Computed values

Q: What does r2SCAN give for Ti3Cu4 [I4/mmm]?
A: The formation energy is -0.14 eV per atom.
Experimentally, Ti3Cu4 (I4/mmm) has a formation enthalpy of -68 kJ/mol (calorimetry).

Q: What does r2SCAN give for Co1 Ni1 Zn2 [P4/mmm]?
A: The unscreened plasma energy of free electrons is 3.76 eV, the lowest plasmon is 14.09 eV, the plasmonic quality −ε1/ε2 at 633 nm is 0.54, the sunlight absorbed by an opaque piece is 36 %, the daylight through a 10 nm film is 29 % and the mean interband ε2 from 800 to 2500 nm is 50.

Task: estimate the r2SCAN+rVV10 result for Br7 Cs2 Mg2 Tl1 [I4/mmm].
Answer: volume 32.7 Å³ per atom

Task: estimate the r2SCAN result for Au1 O6 Pd3 [Cmmm].
Answer: states at Fermi level with spin-orbit coupling 0.26 per eV per atom

Task: estimate the r2SCAN result for Hf3TaGa2 [Fmm2].
Answer: interband ε2 (0.5 eV) 52, interband ε2 (0.75 eV) 35, interband ε2 (1 eV) 27, interband ε2 (1.25 eV) 23, interband ε2 (1.5 eV) 18 and interband ε2 (2 eV) 16

Q: What does r2SCAN+rVV10 give for Br6 Cs1 In1 Sn1 [P312]?
A: The formation energy is -1.15 eV per atom.

Task: estimate the GW (G0W0@r2SCAN) result for Ga1 N1 O2 Zn2 [Cmc21].
Answer: theoretical band gap 2.99 eV

Q: What does r2SCAN+rVV10 give for C18H26N6O10 [P-1]?
A: The electrons per atom (filled shells, N 2p) is 3.3 and the band centre from the valence band top (filled shells, N 2p) is -5.29 eV.

Task: estimate the r2SCAN result for B4 Cr1 V1 [Immm].
Answer: mean Bader basin volume (V) 8.1 Å³, mean Bader basin volume (Cr) 8.4 Å³ and mean Bader basin volume (B) 7.7 Å³

Task: estimate the HSE06 result for Bi1 Br6 Cu1 Rb1 [P1].
Answer: theoretical band gap 1.85 eV

Task: estimate the r2SCAN+rVV10 result for K6O2IBr [P4/mmm].
Answer: volume 28.1 Å³ per atom

Q: What does r2SCAN+U+rVV10 give for Fe3 O16 P2 [P-1]?
A: The shear modulus is 10.1 GPa, the Young's modulus is 26.0 GPa, the Poisson ratio is 0.29, the density is 2.81 g/cm³, the hydrostatic bulk modulus is 13.7 GPa and the universal anisotropy index is 5.1.